Calculated properties

Y2PdAg (Fm-3m); r2SCAN; density 7.22 g/cm^3; energy relative to competing phases 31 meV per atom; cohesive energy E_c 4.39 eV atom⁻¹; DOS(E_F) 0.70 per eV per atom
C4Cs4PdPt (P-3m1, No. 164); r²SCAN+rVV10; magnetization M 0.0 μB/atom
MgNO2Ta (P2_1/m, No. 11); r²SCAN+rVV10; heat of formation -2.4 eV atom⁻¹
MgO: MgO with 2 B and 1 N added, and 1 Mg and 1 O removed, in charge state +1, structure 8ac013; PBEsol; energy change from the start -0.39 eV
Sr2MgH6 (P-3); r2SCAN; magnetization M 0.0 μB/atom
anion-first Al4AsSb3/GaIn3As4 interface with GaIn3As4 under +1.6% strain; PBEsol; magnitude of the barrier-layer strain ε_b 0.641 %
Si: the Si(001) surface with 2 F and 1 O added, structure d024e3; PBEsol; energy change from the start -1.36 eV
C2Cr2V (Cmcm, No. 63); r2SCAN; V/N 10 Å3/atom; vs observed: volume = 9.27 Å³/atom (diffraction)